Simulation summary

We ran r2SCAN+rVV10 on rhombohedral As2Te3 and found that its frequency of the highest optical mode at q = 0 neglecting LO–TO splitting is 206 cm⁻¹. Experiment gives As2Te3 (R-3m) a highest zone-centre phonon of 198.3 cm⁻¹ (powder, 295 K, Raman scattering).

When Ca14CuHgO16 (Pmmm, orthorhombic) is calculated with r2SCAN+U, the frequency of the highest optical mode at q = 0 neglecting LO–TO splitting is 497 cm⁻¹.

When YPtGe2 (Immm, orthorhombic) is calculated with r²SCAN, the frequency of the highest optical mode at q = 0 neglecting LO–TO splitting is 275 cm⁻¹, the minimum optical vibrational frequency is 55 cm⁻¹ and the frequency ω for in-phase motion of yttrium and its periodic copies is 132.7 cm⁻¹.

When LiLa(CN2)2 (P2_1/m, monoclinic) is calculated with r²SCAN, the frequency of the highest optical mode at q = 0 neglecting LO–TO splitting is 2153 cm⁻¹, the Raman shift of the strongest line from 700 to 1400 cm⁻¹ is 1326 cm⁻¹, the differential Raman cross-section per unit volume of the most intense peak between 700 and 1400 cm⁻¹ is 138.7 10⁻⁹ per cm and steradian, the peak area of the strongest Raman mode in the 700–1400 cm⁻¹ region normalized to the area of the entire spectrum is 8 % and the combined scattering efficiency of all Raman peaks from 700 to 1400 cm⁻¹ (longitudinal optical phonons omitted) is 171.8 10⁻⁹ per cm and steradian.

When Hf5ZnSb3 (P63/mcm) is calculated with r²SCAN, the frequency of the highest optical mode at q = 0 neglecting LO–TO splitting is 214 cm⁻¹.

We ran r2SCAN+U on Cu2NiO2 (C2/c, monoclinic) and found that its frequency of the highest optical mode at q = 0 neglecting LO–TO splitting is 635 cm⁻¹, its ratio of strongest-line to total infrared intensity (I_max/I_tot) is 37 %, its integrated intensity of the strongest infrared band is 601 km/mol per formula unit, its volume-normalized sum of all IR mode intensities is 26.00 km/mol per Å³ and its ν (strongest IR line) is 628 cm⁻¹.

When Ca3Al2O6 (I4/mmm, tetragonal) is calculated with r²SCAN, the frequency of the highest optical mode at q = 0 neglecting LO–TO splitting is 779 cm⁻¹, the differential Raman cross-section per unit volume of the most intense peak between 120 and 400 cm⁻¹ is 9.6 10⁻⁹ per cm and steradian, the peak area of the strongest Raman mode in the 120–400 cm⁻¹ region normalized to the area of the entire spectrum is 11 % and the combined scattering efficiency of all Raman peaks from 120 to 400 cm⁻¹ (longitudinal optical phonons omitted) is 38.0 10⁻⁹ per cm and steradian.

When CeMn3Cr4O12 (Im-3) is calculated with r2SCAN+U, the frequency of the highest optical mode at q = 0 neglecting LO–TO splitting is 651 cm⁻¹, the ratio of strongest-line to total infrared intensity (I_max/I_tot) is 62 %, the integrated intensity of the strongest infrared band is 9835 km/mol per formula unit, the volume-normalized sum of all IR mode intensities is 78.45 km/mol per Å³ and the ν (strongest IR line) is 545 cm⁻¹.

When ScAu2Al (Fm-3m, cubic) is calculated with r²SCAN, the frequency of the highest optical mode at q = 0 neglecting LO–TO splitting is 236 cm⁻¹, the minimum optical vibrational frequency is 62 cm⁻¹ and the frequency ω for in-phase motion of scandium and its periodic copies is 206.1 cm⁻¹.

When SrCu2(SeO3)2Cl2 (P2_1, monoclinic) is calculated with r2SCAN+U, the frequency of the highest optical mode at q = 0 neglecting LO–TO splitting is 820 cm⁻¹, the ratio of strongest-line to total infrared intensity (I_max/I_tot) is 16 %, the integrated intensity of the strongest infrared band is 939 km/mol per formula unit, the volume-normalized sum of all IR mode intensities is 28.10 km/mol per Å³ and the ν (strongest IR line) is 649 cm⁻¹.

When Sc2Co2Ni15 (R-3m) is calculated with r²SCAN, the frequency of the highest optical mode at q = 0 neglecting LO–TO splitting is 376 cm⁻¹, the minimum optical vibrational frequency is 80 cm⁻¹ and the frequency ω for in-phase motion of scandium and its periodic copies is 158.6 cm⁻¹.

We ran r²SCAN on Sm3GaO6 (Cmc2_1, orthorhombic) and found that its frequency of the highest optical mode at q = 0 neglecting LO–TO splitting is 661 cm⁻¹, its differential Raman cross-section per unit volume of the most intense peak between 120 and 400 cm⁻¹ is 17.2 10⁻⁹ per cm and steradian, its peak area of the strongest Raman mode in the 120–400 cm⁻¹ region normalized to the area of the entire spectrum is 5 % and its combined scattering efficiency of all Raman peaks from 120 to 400 cm⁻¹ (longitudinal optical phonons omitted) is 166.4 10⁻⁹ per cm and steradian.

When Zr2Pd3P3 (Pnma, orthorhombic) is calculated with r²SCAN, the frequency of the highest optical mode at q = 0 neglecting LO–TO splitting is 420 cm⁻¹, the minimum optical vibrational frequency is 47 cm⁻¹ and the phonon ω_rms is 211.7 cm⁻¹.

When NaAg3Ga2 (P6/mmm, hexagonal) is calculated with r²SCAN, the frequency of the highest optical mode at q = 0 neglecting LO–TO splitting is 208 cm⁻¹, the minimum optical vibrational frequency is 43 cm⁻¹ and the frequency ω for in-phase motion of sodium and its periodic copies is 123.8 cm⁻¹.